r2SCAN+rVV10 predicts that MnNiZn2 (P4/mmm) has an average DOS within approximately ±0.2 eV of the Fermi level of 0.540 states/eV per atom, an avg. Fermi velocity v$_F$ of 4.647 10⁵ m/s, a spin polarization near the Fermi level of -48.74 % and a maximum local spin moment of 3.177 Bohr magnetons.
RPBE predicts that CoAs2 (Pnnm) has an average DOS within approximately ±0.2 eV of the Fermi level of 0.346 states/eV per atom.
LAK gives WC-type molybdenum phosphide (shear strain of +3.38% between the [1$\bar{1}$00] and [11$\bar{2}$0] directions) an average DOS within approximately ±0.2 eV of the Fermi level of 0.376 states/eV per atom, an avg. Fermi velocity v$_F$ of 6.243 10⁵ m/s, an E$_{strained}$ − E$_{unstrained}$ of 6.237 meV atom⁻¹ and a stress in shear of 3.990 GPa.
r2SCAN+SOC gives Pt2Si3 (P63/mmc) an average DOS within approximately ±0.2 eV of the Fermi level of 0.267 states/eV per atom.
PBE predicts that diamond-cubic Ge (Fd-3m) (remark: doubtful) has an average DOS within approximately ±0.2 eV of the Fermi level of 0.016 states/eV per atom.
PBEsol predicts that V$_2$InC (P6$_3$/mmc) (+3% biaxial (0001) strain at constant perpendicular cell length) has an average DOS within approximately ±0.2 eV of the Fermi level of 0.812 states/eV per atom, an E$_{strained}$ − E$_{unstrained}$ of 26.68 meV atom⁻¹ and a ⟨σ$_∥$⟩ (tension positive) of 9.512 GPa.
WC predicts that osbornite (titanium nitride) has an average DOS within approximately ±0.2 eV of the Fermi level of 0.405 states/eV per atom, an avg. Fermi velocity v$_F$ of 7.274 10⁵ m/s, a VRH shear modulus G of 198.6 GPa, a Young's modulus (Voigt–Reuss–Hill average) of 487.1 GPa, an elastic stiffness coefficient c$_{11}$ of 631.6 GPa and an elastic stiffness coefficient c$_{12}$ of 129.1 GPa. Measurements on it find a shear modulus of 192 GPa (cubic), a Young's modulus of 450 GPa (298 K), a C11 of 625 GPa (cubic) and a C12 of 165 GPa (cubic).
WC predicts that LiAu3 (Pm-3m) (remark: doubtful) has an average DOS within approximately ±0.2 eV of the Fermi level of 0.253 states/eV per atom.
r2SCAN gives Fe$_5$Co$_4$Pt (P4/mmm) an average DOS within approximately ±0.2 eV of the Fermi level of 0.416 states/eV per atom, a spin polarization near the Fermi level of -39.99 % and a maximum local spin moment of 3.171 Bohr magnetons.
PBE gives CuAuNiGa (F$\bar{4}$3m) an average DOS within approximately ±0.2 eV of the Fermi level of 0.457 states/eV per atom and an avg. Fermi velocity v$_F$ of 7.646 10⁵ m/s.
PBEsol predicts that Ni$_3$Zn$_3$GaSb (Amm2) (+2.4% biaxial (001) strain at constant perpendicular cell length) has an average DOS within approximately ±0.2 eV of the Fermi level of 0.426 states/eV per atom, an E$_{strained}$ − E$_{unstrained}$ of 12.00 meV atom⁻¹ and a ⟨σ$_∥$⟩ (tension positive) of 5.957 GPa.
PBE+D3(BJ) predicts that Li2CaSnO4 (P-3m1) (remark: doubtful) has an average DOS within approximately ±0.2 eV of the Fermi level of 0.154 states/eV per atom.
PBE gives La2Au4AgPb (R-3m) (on the lattice of La2Au4AgGa) an average DOS within approximately ±0.2 eV of the Fermi level of 0.462 states/eV per atom.
PBEsol predicts that TiCo (Pm$\bar{3}$m) ((001) plane strained biaxially by +0.75%) has an average DOS within approximately ±0.2 eV of the Fermi level of 1.125 states/eV per atom, an avg. Fermi velocity v$_F$ of 3.141 10⁵ m/s, a spin polarization near the Fermi level of 12.98 %, a maximum local spin moment of 0.744 Bohr magnetons, an E$_{strained}$ − E$_{unstrained}$ of 0.807 meV atom⁻¹ and a ⟨σ$_∥$⟩ (tension positive) of 1.637 GPa.
optB88-vdW gives NiAs-type manganese antimonide (P6$_3$/mmc) an average DOS within approximately ±0.2 eV of the Fermi level of 0.731 states/eV per atom, an avg. Fermi velocity v$_F$ of 3.890 10⁵ m/s, a spin polarization near the Fermi level of -22.55 % and a maximum local spin moment of 3.117 Bohr magnetons. When it is measured, the ordered moment is 3.3 μB (NiAs type, powder, for Mn, 293 K, magnetic form factor extrapolated to zero scattering vector, neutron diffraction).
r2SCAN gives NiGeAs (F$\bar{4}$3m) an average DOS within approximately ±0.2 eV of the Fermi level of 0.541 states/eV per atom and an avg. Fermi velocity v$_F$ of 6.520 10⁵ m/s.
GFN1-xTB (tight binding) gives SnGe$_5$C$_2$ (P3m1) an average DOS within approximately ±0.2 eV of the Fermi level of 0.224 states/eV per atom.
r2SCAN predicts that C15 YIr2 (Fd-3m) (-0.5% biaxial strain in the (001) plane) has an average DOS within approximately ±0.2 eV of the Fermi level of 0.558 states/eV per atom, an E$_{strained}$ − E$_{unstrained}$ of 0.861 meV atom⁻¹ and a ⟨σ$_∥$⟩ (tension positive) of -1.519 GPa.
PBEsol predicts that NbV2In (Ama2) has an average DOS within approximately ±0.2 eV of the Fermi level of 1.298 states/eV per atom.
PBE predicts that T′-phase praseodymium cuprate ((001) plane strained biaxially by +0.8%) has an average DOS within approximately ±0.2 eV of the Fermi level of 1.736 states/eV per atom, a spin polarization near the Fermi level of 95.39 %, a maximum local spin moment of 1.712 Bohr magnetons, an E$_{strained}$ − E$_{unstrained}$ of 1.697 meV atom⁻¹ and a ⟨σ$_∥$⟩ (tension positive) of 2.910 GPa. When unstrained Pr2CuO4 (I4/mmm) is measured, the ordered moment is 0.4 μB (for Cu, neutron diffraction).
PBEsol gives alpha-MoSi2 (I4/mmm) (-1.2% uniaxial strain along [001]) an average DOS within approximately ±0.2 eV of the Fermi level of 0.083 states/eV per atom.
RPBE predicts that Ti4CN3 (Pm-3m) has an average DOS within approximately ±0.2 eV of the Fermi level of 0.377 states/eV per atom, a VRH shear modulus G of 196.5 GPa, a Young's modulus (Voigt–Reuss–Hill average) of 470.6 GPa, an elastic stiffness coefficient c$_{11}$ of 557.7 GPa, an elastic stiffness coefficient c$_{12}$ of 110.3 GPa and an elastic stiffness coefficient c$_{44}$ of 180.1 GPa.
PBE gives β-lithium aluminide an average DOS within approximately ±0.2 eV of the Fermi level of 0.175 states/eV per atom and an avg. Fermi velocity v$_F$ of 5.499 10⁵ m/s.
r2SCAN predicts that Al$_2$PAs (R$\bar{3}$m) ((0001) plane strained biaxially by -1%) has an average DOS within approximately ±0.2 eV of the Fermi level of 0.262 states/eV per atom and an avg. Fermi velocity v$_F$ of 7.497 10⁵ m/s.